| Formula | Space group | Case | Method | Remark | Magnetization M [μB per atom] | observed |
|---|---|---|---|---|---|---|
| Ir2Ni | - | (0001)-oriented film, approximately 13 Å thick, {111} in cubic notation, with palladium replacing the outermost iridium | GGA-PBE | - | 0.19 | - |
| L10 MnGa(110) surface | P4/mmm, No. 123 | thickness t = 15.3 Å | GGA-PBE | - | 1.35 | - |
| CoNi2 | C2/m, No. 12 | - | GGA-PBEsol | - | 0.97 | - |
| Fe3Ni4(001) surface | C2/m, No. 12 | thickness t = 11.6 Å | GGA-PBE | - | 1.53 | - |
| AlRhCo2 | Pmmm | (110) surface, 4.2 Å film | GGA-PBEsol | - | 0.90 | - |
| VNi2 | - | (010)-oriented film, thickness of about 7 Å, with substitution of the outermost V by Cr | AM05 | - | 0.49 | - |
| CoAg | P-6m2, No. 187 | - | RPBE | - | 0.91 | - |
| Co4Pd3 | - | (100)-oriented film, approximately 10 Å thick, {211} in cubic notation, with nickel replacing the outermost palladium | GGA-PBEsol | - | 1.21 | - |
| CoCu | R-3m | - | GGA-PBEsol | - | 0.80 | - |
| NiAl | - | (110) film, about 14 Å thick, with Fe for the outermost Al | DFT-LDA | - | 0.49 | - |
| NiFe(11-20) surface | P-6m2, No. 187 | thickness t = 3.7 Å | RPBE | - | 1.85 | - |
| MnCoSi(100) surface | Pnma, No. 62 | thickness t = 11.2 Å | BLYP | - | 1.21 | - |
| orthorhombic LuCrO3(100) surface | - | thickness t = 8.2 Å | GGA-PBEsol | not the ground state | 0.60 | - |
| tetragonal FeTe | - | - | GGA-PBE | - | 1.00 | - |
| Pd2Ni3(100) surface | C2/m, No. 12 | thickness t = 3.7 Å | GGA-PBE | - | 0.64 | - |
| Y6Fe3Cu | P-3, No. 147 | - | GGA-PBE | - | 0.10 | - |
| BaFe2OS2 | Pmmn | (100) surface, 5.8 Å film | GGA-PBEsol | - | 1.11 | - |
| TiGeSi | - | (010)-oriented film, ≈9-Å-thick layer with the outermost Ge substituted by V, indices in the ordered crystal's lattice basis | GGA-PBEsol | - | 0.23 | - |
| orthorhombic CrI2 | - | 2D form, 2-layer | r²SCAN+rVV10 | - | 1.33 | - |
| MnFe4B2Si | I4/mcm, No. 140 | - | GGA-PBEsol | - | 0.98 | MnFe4B2Si (alloy, tetragonal Cr5B3 type, I4/mcm): saturation moment per atom = 1.065 μB (5 K, SQUID magnetometry) |
| CdFeO2 | I4122, No. 98 | - | r²SCAN | - | 1.00 | - |
| Fe4B3(001) surface | C2/c, No. 15 | thickness t = 3.7 Å | GGA-PBE | - | 1.01 | - |
| Fe | - | (111)-oriented film, thickness of about 8 Å, with substitution of the outermost Fe by Ni | PW91 | - | 2.21 | - |
| TaTiO4 | Cmmm, No. 65 | - | r²SCAN | - | 0.14 | - |